{"formula": "bcc Fe", "sg": "Im-3m, no. 229", "xc": "r²SCAN", "electronic DOS in a window of about ±0.4 eV centered on the Fermi energy [states/eV per atom]": 0.714, "spin polarization near the Fermi level [%]": -40.17, "maximum local spin moment [μ_B]": 2.587, "observed": "ordered moment 2.175 μB (α, for Fe, 300 K, spin moment)"}
{"formula": "ZrSi2", "sg": "Cmcm", "xc": "DFT-LDA", "remark": "doubtful: it includes the strain energy of another functional's geometry", "ΔEf [eV/atom]": -0.76, "observed": "formation enthalpy -162 kJ/mol"}
{"formula": "CaLaAlO4", "sg": "I4mm, no. 107", "case": "neutral Vac_O defect (next to 2 Al), 35-atom supercell, elemental reference states", "xc": "GGA-PBE", "defect formation enthalpy ΔHf [eV]": 6.14}
{"formula": "TaWMo3P5", "sg": "P3m1, no. 156", "case": "As_P defect (site 4 of 5), 1 out of 20", "xc": "PET-OMat-S (machine-learned potential)", "substitution energy [eV]": 0.95}
{"formula": "HfZr4TiN6", "sg": "Cm, no. 8", "xc": "r²SCAN", "electronic DOS in a window of about ±0.4 eV centered on the Fermi energy [states/eV per atom]": 0.283}
{"formula": "antiperovskite Na3OCl", "case": "Br_Cl defect, 1 out of 8", "xc": "r²SCAN+D4", "substitution energy [eV]": 0.25}
{"formula": "Sn3Si8Ge", "sg": "P31m", "xc": "MACE-MPA-0 (machine-learned potential)", "polycrystalline longitudinal elastic wave velocity vl [km/s]": 5.496, "transverse elastic wave velocity in the polycrystal [km/s]": 2.949, "elastic-constant Debye temperature TD [K]": 338.8}
{"formula": "Ge2Bi3SbTe8", "sg": "Pm", "xc": "DFT-LDA", "remark": "doubtful: it includes the strain energy of another functional's geometry", "ΔEf [eV/atom]": -0.13}
{"formula": "gamma-InSe", "case": "Si_In defect (site 1 of 2), 1 out of 14", "xc": "r²SCAN+rVV10", "substitution energy [eV]": 2.09}
{"formula": "Sn3PtS8", "sg": "P-1, no. 2", "case": "Sb_S defect (site 1 of 4), 1 out of 16", "xc": "GGA-PBE", "remark": "doubtful: the moment doesn't fit the electron count, so bands are partly filled on this k-mesh", "total magnetic moment per cell [μ_B]": 0.778, "maximum local spin moment [μ_B]": 0.381}
{"formula": "GaAlAsSb(11-20) slab", "sg": "P3m1, no. 156", "case": "8.4 Å thick", "xc": "GGA-PBEsol", "ionization potential (IP) [eV]": 5.08}
{"formula": "TiTaCAl(11-20) slab", "sg": "R3m, no. 160", "case": "9.2 Å thick", "xc": "GGA-PBE", "electronic DOS in a window of about ±0.2 eV centered on the Fermi energy [states/eV per atom]": 0.513}
{"formula": "KCu3S2(100) slab", "sg": "C2/m, no. 12", "case": "6.6 Å thick", "xc": "GGA-PBEsol", "E_vac − EF [eV]": 3.36}
{"formula": "wurtzite BP(10-10) slab", "case": "8.3 Å thick", "xc": "r²SCAN", "remark": "doubtful: it includes the strain energy of another functional's geometry", "surface energy γ [J m-2]": 1.58}
{"formula": "WC-type NbN(11-20) slab", "case": "14.6 Å thick", "xc": "DFT-LDA", "nearest-neighbor distance averaged over all atoms [Å]": 2.159, "extent of the slab's atomic coordinates along the surface normal [Å]": 12.95, "closest atom–atom distance [Å]": 2.032}
{"formula": "ordered Hf0.5Zr0.5Cl4", "sg": "P2, no. 3", "xc": "PBE+D3(BJ)", "remark": "doubtful", "volume per atom [A^3/atom]": 27.4}
{"formula": "Pb2HfZrO6", "sg": "R3m, no. 160", "case": "neutral H_i defect, 30 atoms per supercell", "xc": "revPBE", "total magnetic moment per cell [μ_B]": 1, "maximum local spin moment [μ_B]": 0.317}
{"formula": "ZrAgCu4", "sg": "F-43m, no. 216", "case": "W_Zr defect, 1 out of 4", "xc": "GGA-PBEsol", "remark": "doubtful: the average over energy may be far from the value at the Fermi level itself, and can even change the other way", "electronic DOS in a window of about ±0.4 eV centered on the Fermi energy [states/eV per atom]": 0.474}
{"formula": "NbMo3S8", "sg": "Pmm2, no. 25", "case": "neutral Nb_Mo defect (site 3 of 3), 24-atom supercell, elemental reference states", "xc": "r²SCAN", "remark": "doubtful: it includes the strain energy of another functional's geometry", "defect formation enthalpy ΔHf [eV]": -0.32}
{"formula": "Sb4SeTe5", "sg": "C2/m", "xc": "GGA-PBEsol", "a [Å]": 19.95, "b lattice parameter [Å]": 4.227, "unit cell dimension c [Å]": 7.315, "density ρ [g/cc]": 6.529, "nearest-neighbor distance averaged over all atoms [Å]": 3.001, "cell angle beta (conventional cell) [°]": 96.96}
{"formula": "In", "sg": "I4/mmm", "xc": "PW91", "electronic DOS in a window of about ±0.4 eV centered on the Fermi energy [states/eV per atom]": 0.465}
{"formula": "HfNb2TiSi4", "sg": "R3m, no. 160", "case": "neutral Vac_Hf defect, 32-atom supercell, elemental reference states", "xc": "GGA-PBEsol", "defect formation enthalpy ΔHf [eV]": 3.33}
{"formula": "2H-TaS2", "case": "neutral Vac_S defect, 24 atoms per supercell", "xc": "rev-vdW-DF2", "remark": "doubtful", "electronic DOS in a window of about ±0.4 eV centered on the Fermi energy [states/eV per atom]": 0.499}
{"formula": "monoclinic ZrO2", "sg": "P21/c", "case": "(010) surface, 7.9 Å film", "xc": "GGA-PBE", "ionization potential (IP) [eV]": 3.69}
{"formula": "GaAlNP(11-20) slab", "sg": "R3m, no. 160", "case": "5.2 Å thick", "xc": "GGA-PBE", "nearest-neighbor distance averaged over all atoms [Å]": 1.930, "extent of the slab's atomic coordinates along the surface normal [Å]": 4.173, "closest atom–atom distance [Å]": 1.726}
{"formula": "ordered GaTe0.5Se0.5", "sg": "P3m1, no. 156", "case": "freestanding sheet, 2L", "xc": "PBE+D3(BJ)", "ionization potential (IP) [eV]": 4.95}
{"formula": "Li4MgHg2Ge", "sg": "R3m", "case": "neutral Li vacancy (next to 3 Ge, 4 Hg, 4 Li and 3 Mg), 32-atom cell", "xc": "GGA-PBEsol", "electronic DOS in a window of about ±0.4 eV centered on the Fermi energy [states/eV per atom]": 0.267}
{"formula": "CrI3", "sg": "P3_112, no. 151", "case": "freestanding sheet, 2L", "xc": "DFT-LDA", "conduction band minimum below the vacuum level [eV]": 4.86}
{"formula": "AlGaO3", "sg": "R3c, no. 161", "xc": "HSE", "calculated direct band gap [eV]": 5.846, "observed": "AlGaO3 (alloy, R-3c): band gap 6.45 eV (film, XPS energy-loss onset)"}
{"formula": "LiAuS", "sg": "Fddd, no. 70", "case": "Bi_S defect, 1 out of 8", "xc": "PW91", "remark": "doubtful", "total magnetic moment per cell [μ_B]": 0.111, "maximum local spin moment [μ_B]": 0.025}
{"formula": "Al5PAs3Sb(010) slab", "sg": "Cm, no. 8", "case": "8.1 Å thick", "xc": "r²SCAN", "ionization potential (IP) [eV]": 5.59}
{"formula": "ordered MgS0.5Se0.5(11-20) slab", "sg": "R-3m, no. 166", "case": "5.6 Å thick", "xc": "GGA-PBE", "remark": "doubtful: it includes the strain energy of another functional's geometry", "surface energy γ [J m-2]": 0.90}